formula & symmetry & system & method & result & experiment \\
\hline
tetragonal Fe7Co3Pd3Ni & P4mm & - & MACE-MPA-0 (machine-learned potential) & formation energy -0.01 eV per atom & - \\
tetragonal VMoO5 (vanadyl molybdate) & I4mm & - & PBE & volume 16.8 Å³ per atom & VMoO5 (P4/n): volume 13.30 Å³/atom (diffraction) \\
tetragonal Ba2NbTiO6 & P4/mmm & +2.25% shear strain between [100] and [001] & PET-OMat-S (machine-learned potential) & lowest optical phonon at the zone centre (negative if imaginary) -64.54 cm⁻¹ & - \\
LiHg & Pm-3m & on the lattice of LiMg & PBE & calculated band gap 0.00 eV & - \\